Calculated properties

- TiTaAl4 [No. 38]: PET-MAD-S 1.6 (machine-learned potential) formation energy -0.39 eV/atom
- GaSbP2 [No. 115]: PBEsol (remark: without LO-TO splitting) ω_max(Γ) 305 cm^-1
- marcasite-type RuAs2: PET-MAD-S 1.6+D3(BJ) (machine-learned potential) G_VRH 118.3 GPa, Hill-averaged Young's modulus 279.9 GPa, Poisson's ratio (Voigt–Reuss–Hill average) 0.183, longitudinal sound speed in the polycrystalline material 6.047 km/s, polycrystalline shear wave velocity 3.765 km/s, Debye temperature from elastic wave velocities 483.8 K
- CaCdCr2O6 [No. 26]: r2SCAN maximum spin magnetic moment on a single atom 2.150 μ_B
- zavaritskite (BiOF): WC computed E_g 3.13 eV [lab value: band gap 3.6 eV (approximate value)]
- ordered ReSe0.75Te1.25 [No. 6]: r2SCAN+D3(BJ) mean density of states in a window of roughly ±0.4 eV centred on E_F 0.494 states/eV per atom
- NbW2 [No. 69], biaxially strained by +2.4% in the (001) plane: MACE-MPA-0 (machine-learned potential) strain energy per atom 24.84 meV atom⁻¹, average of the two in-plane principal stresses (tension taken as positive) 9.280 GPa
- AlOCl, 2D sheet: PBEsol computed direct gap E_g,dir 6.072 eV
- TiN: r2SCAN+rVV10 mean density of states in a window of roughly ±0.2 eV centred on E_F 0.405 states/eV per atom, mean magnitude of the group velocity on the Fermi surface 7.339 10⁵ m/s
- InGaAsSb [P3m1], -1% biaxial strain in the (0001) plane: PET-MAD-S 1.6 (machine-learned potential) mean atomic volume 28.4 A^3/atom
- GaAsP2S6 [No. 146]: PBE0@PBE computed E_g 2.11 eV
- TaP [P-6m2], -1.2% biaxial strain in the (0001) plane: PBE (0001) out-of-plane strain 0.893 %
- alpha-cristobalite-like CO2: r2SCAN (remark: without LO-TO splitting) ω_max(Γ) 1265 cm^-1 [lab value: CO2 (alpha-CO2 (cubic), Pa-3): highest zone-centre phonon 2344 cm⁻¹ (film, 65 K, infrared transmission spectroscopy)]
- Co2Fe [No. 139]: LDA net spin moment 1.91 μ_B/atom
- NbSSe [R3m], +1.6% biaxial strain in the (0001) plane: PBE+D3(BJ) computed E_g 0.00 eV
- IrAu3N [Pm-3m], on the lattice of IrCu3N: r2SCAN mean density of states in a window of roughly ±0.2 eV centred on E_F 0.365 states/eV per atom
- GeSi11 [No. 156]: SevenNet-l3i5 (machine-learned potential) formation energy 0.03 eV/atom
- Ga2AlPAs2 [No. 156]: PW91 mean atomic volume 22.7 A^3/atom
- Ag8Cu7Al [No. 156], uniaxial strain ε = -1.5% along [11-20]: PBE average lateral strain 0.547 %
- B3PAsSb [P3m1]: AM05 electron effective mass 0.33 m_0
- Nb2CSi [No. 166], pressurized to 5 GPa: optB86b-vdW mean density of states in a window of roughly ±0.2 eV centred on E_F 0.671 states/eV per atom, mean magnitude of the group velocity on the Fermi surface 4.685 10⁵ m/s
- HfGeSi2O8 [No. 119], biaxially strained by +1% in the (110) plane: PBEsol directionally averaged hole effective mass (harmonic mean) 1.891 m_0, strain energy per atom 1.874 meV atom⁻¹, average of the two in-plane principal stresses (tension taken as positive) 3.187 GPa
- Ba2SnTiO6 [P4/mmm], +1% biaxial strain in the (110) plane, other dimensions held: PBE strain energy per atom 2.743 meV atom⁻¹, average of the two in-plane principal stresses (tension taken as positive) 3.412 GPa
- HfAu2 [No. 139]: PBE formation energy -0.58 eV/atom
- HfTaNb2N4 [P2/m], at 2.5 GPa: LAK mean density of states in a window of roughly ±0.2 eV centred on E_F 0.382 states/eV per atom
- Co2Ni3Cu3 [No. 99]: SCAN mean density of states in a window of roughly ±0.2 eV centred on E_F 0.691 states/eV per atom, spin polarization ratio near the Fermi energy -59.28 %, maximum spin magnetic moment on a single atom 1.868 μ_B
- CdGeO3 [No. 167], biaxially strained by +1% in the (0001) plane: WC directionally averaged hole effective mass (harmonic mean) 1.998 m_0
- Al5GaAs4Sb2 [No. 1], biaxially strained by +2% in the (100) plane: PBE mean atomic volume 26.4 A^3/atom
- Ga3N2Sb [P3m1]: rev-vdW-DF2 (remark: doubtful: the k-mesh, or the interpolation on it, may be too coarse) mean density of states in a window of roughly ±0.2 eV centred on E_F 0.187 states/eV per atom
- CsTlBr3 [No. 225]: MACE-MPA-0 (machine-learned potential) mean atomic volume 42.0 A^3/atom
- NbWMo6 [No. 47], uniaxial strain ε = +1.2% along [100]: PBE computed E_g 0.00 eV
- Sn3STe2 [No. 139], with the lattice vectors of Zn3STe2: LDA mean density of states in a window of roughly ±0.2 eV centred on E_F 0.308 states/eV per atom